Computed values

Crystal, Space group, Functional, Atomic volume [A^3/atom], experiment
AgAuAl2STe3, P1, DFT-PBEsol, 27, -
InAuZrTe3, Cmcm, DFT-PBEsol, 26, -
BaSnNb2O8, C2/m, DFT-r2SCAN, 17, -
Ba4AgAs, P2/m, DFT-PBEsol, 49, -
TaNb2Se3, R32, rVV10, 19, -
antimony tritelluride, P-3m1, rVV10, 35, "Sb2Te3 (R-3m): volume = 31.97 Å³/atom (302 K, diffraction)"
Ni5In, Cmmm, DFT-PBEsol, 12, -
Zr8Se3S, Imm2, DFT-PBEsol, 21, -
InGa5Te4S2, Cm, rVV10, 29, -
CsIn3, I-4m2, DFT-PBEsol, 35, volume = 34.77 Å³/atom (diffraction)
Ru2Ni3Al2Si3, Amm2, DFT-r2SCAN, 12, -
Na2Pb2S3, C2/m, DFT-PBEsol, 28, -
nickel(II) pyrovanadate, C2/m, DFT-PBEsol, 11, Ni2V2O7 (P21/c): volume = 11.33 Å³/atom (diffraction)
Mo6NiGa, Pm-3, DFT-r2SCAN, 15, -
Ag4Al5, I4/mmm, EAM (force field), 17, -
Mg3Y3PtSi2, P-62m, DFT-r2SCAN, 21, -
Ru5PtAg4Cu4, P-1, DFT-PBEsol, 14, -
V3C, Pnma, SevenNet-0 (machine-learned potential), 11, -
Ti3TaC2N2, R-3m, SevenNet-l3i5 (machine-learned potential), 10, -
La5TlSe2S2, Cm, PET-MAD-S 1.6 (machine-learned potential), 28, -
GaAl3BAs5, R3m, r2SCAN+D4, 21, -
hexagonal Pd2Ge, P-62m, MACE-MPA-0 (machine-learned potential), 15, -
Au2SnBi2, P21/m, DFT-PBEsol, 26, -
V2Fe3Si, P63/mmc, MACE-MPA-0 (machine-learned potential), 12, -